{"formula": "Ti6ON5", "sg": "C2/m", "xc": "DFT-r2SCAN", "elastic shear modulus [GPa]": 176, "Young's modulus [GPa]": 435}
{"formula": "PtCrO4", "sg": "I41md", "xc": "DFT-HSE06", "computed VBM–CBM gap [eV]": 0.15}
{"formula": "ZrSnO4", "sg": "P2/c", "xc": "DFT-r2SCAN", "mean atomic volume [Å3/atom]": 12.2}
{"formula": "Mg1 O3 Zn2", "sg": "Imm2", "xc": "r2SCAN+rVV10", "computed VBM–CBM gap [eV]": 1.95, "measured": "Mg1 O3 Zn2 (alloy, P63mc): band gap = 3.99 eV (film, optical transmission)"}